DFT results

MgGeSe2 [P-3m1]; GGA-PBEsol; theoretical smallest direct gap: 0.790 eV
WTi5 [R32]; MACE-MPA-0 (machine-learned potential); lowest optical phonon frequency at Γ (imaginary shown as negative): 52.57 cm^-1
chalcopyrite CuGaS2 [I-42d]; HSE06 hybrid DFT; average volume per atom: 19.0 Å^3/atom; vs expt.: volume 18.72 Å³/atom (diffraction)
1T-silicon ditelluride, +2.4% biaxial strain in the (0001) plane; HSE06 hybrid DFT; average DOS within approximately ±0.2 eV of the Fermi level: 0.341 states/eV per atom; avg. Fermi velocity v_F: 4.019 10⁵ m/s
rock-salt BaSe [Fm-3m]; GGA-PBEsol; formation energy from the elements: -2.07 eV/atom; vs expt.: formation enthalpy -89 kcal/mol (298.15 K)
Ba4Zr3PbO12 [Im-3m], +0.8% uniaxial strain along [111]; SevenNet-l3i5 (machine-learned potential); lowest optical phonon frequency at Γ (imaginary shown as negative): 29.56 cm^-1
SrLaCu2P2 [P-3m1]; GGA-PBEsol; room-temperature resistivity: 47.8 uOhm cm
Sc2AlN3 [I4/mmm], +2.25% uniaxial strain along [001]; HSE06 hybrid DFT (remark: doubtful: two programs disagree under PBEsol); lowest optical phonon frequency at Γ (imaginary shown as negative): 111.0 cm^-1
copper aluminum sulfide [P63/mmc], +2.4% uniaxial strain along [11-20], other dimensions held; GGA-PBEsol; theoretical smallest direct gap: 1.530 eV; vs expt.: unstrained CuAlS2 (chalcopyrite, I-42d): band gap 3.49 eV (direct)
Nb10CoRh [C2/m]; GGA-PBEsol; a: 9.076 Å; unit cell dimension b: 6.476 Å; lattice parameter c: 7.110 Å; density: 9.145 g/cc; mean nearest-neighbour distance: 2.727 Å; ∠(a, c) of the conventional cell: 108.6 deg
LiTiNO [P-6m2]; GGA-PBEsol (remark: doubtful); mean electronic dielectric constant ε_∞: 7.752; orientationally averaged refractive index in the long-wavelength limit: 2.784
hafnium disulphide [C2/m]; AM05 (remark: doubtful: it includes the strain energy of another functional's geometry); formation energy from the elements: -1.43 eV/atom